Computed values

Crystal  Symmetry  Functional  Compression modulus [GPa]  experiment
rhombohedral ScAl4AgSe8  R3m, #160  DFT (PBEsol)  70  -
triclinic I8BrCl3  P1, #1  PET-OMat-S+D3(BJ) (machine-learned potential)  9  -
monoclinic MgZnZrTiN4  P2/m, #10  PET-MAD-S 1.6 (machine-learned potential)  190  -
orthorhombic PtIr  Pmmn, #59  PET-OMAD-S (machine-learned potential)  301  Ir0.5Pt0.5 (fcc solid solution, Fm-3m): bulk modulus 321 GPa (300 K, synchrotron XRD in diamond anvil cell)
monoclinic Po3TeSe8  C2, #5  rVV10  31  -
Ag3AsSe4  P-43m  HISS  46  -
tetragonal TiRu2Ni  P4/mmm, #123  DFT (PBEsol)  255  -
ZrCu2Sn  P63/mmc  MACE-MPA-0 (machine-learned potential)  128  -
cubic HfZn3  Pm-3m, #221  optB88-vdW  103  -
orthorhombic HfZr2Ti3Nb3Pd3  Cmm2, #35  DFT (PBEsol)  151  -
tetragonal TiWGe  I4mm, #107  DFT (PBEsol)  198  -
ScHfZr2N  P4/mmm  DFT (PBEsol)  136  -